First-principles data

crystal & space group & observed & method & remark & result \\
\hline
BaInO$_{6}$I & P312 & - & GAM & without LO-TO splitting & highest zone-center phonon 675 cm-1 \\
Ir$_{3}$Zn & Cmmm & - & GGA-PBEsol & - & density of states within about 0.2 eV of the Fermi level 0.839 states/eV per atom; mean Fermi velocity 4.642 10⁵ m/s; shear modulus (Hill average) 135.0 GPa; Young's modulus (Hill average) 353.5 GPa; Drude plasma energy (mean over directions) 7.170 eV; resistivity times mean free path, ρλ (mean over directions) 6.026 10⁻¹⁶ Ω m² \\
AgAlTe2 & Pmn21 & AgAlTe2 (I-42d): volume = 29.31 Å³/atom (diffraction) & GGA-PBEsol & - & volume 30 Å³/atom \\
MgZnCd2Te4 & Cm & - & revPBE0 & - & calculated band gap 2.6 eV \\